| formula | space group | system | experiment | functional | remark | result |
|---|---|---|---|---|---|---|
| (010)-oriented La2Zn2O5 surface | Pnma | outermost layer O, subsurface La, from the bulk band edges | - | r2SCAN | - | ionization energy 3.12 eV |
| MgO | Fm-3m | Li migration by the vacancy mechanism, rock-salt, on Mg's site, paired with a vacancy of Mg, charge -3 | - | HSE06 | The guest and the vacancy have formal charges of one sign, so they may repel, and be kept together only by the definition | ΔEm for 3D migration 1.38 eV; highest saddle-point energy for solute jumps 0.88 eV |
| BaGa4O7 | Pmn21 | K-for-Ba substitution, in the growth that favours it most | - | r²SCAN with HSE06 band edges | further charges may be stable | charge-state 0 formation energy (EF at the VB maximum) 1.81 eV; charge-state -1 formation energy (EF at the VB maximum) 3.20 eV |
| Sr3CuPtO6 | C2/c | - | volume = 13.75 Å³/atom (diffraction) | r2SCAN | - | atomic volume 13.8 Å^3/atom |
| BaAl4S7 | Pmn21 | antisite Al on the S sublattice, site 4b at 0.25 0.17 0.03 | - | r²SCAN with HSE06 band edges | further charges may be stable | ZPL position for hole capture by a center of charge 0 2.44 eV; relaxation energy E_rel (hole capture, initial charge 0) 1.05 eV; peak photon energy emitted if hole capture by the 0 charge state is radiative 1.40 eV; emission bandwidth at 300 K for hole capture by a center of charge 0 0.58 eV |
| (010)-oriented Ba4CoNbO8 surface | Cmmm | outermost layer O, subsurface Ba2O | - | r²SCAN+U | - | outward relaxation of surface O atoms relative to the slab center -0.02 angstrom |
| Ba2GaNbO6 | Fm-3m | N-for-O substitution | - | r²SCAN with HSE06 band edges | - | number of unpaired electrons in the +1 charge state 2; number of unpaired electrons in the 0 charge state 1; number of unpaired electrons in the -1 charge state 0.00 |
| BaLa2ZnS5 | I4/mcm | - | - | r2SCAN | - | theoretical minimum direct band gap 1.86 eV |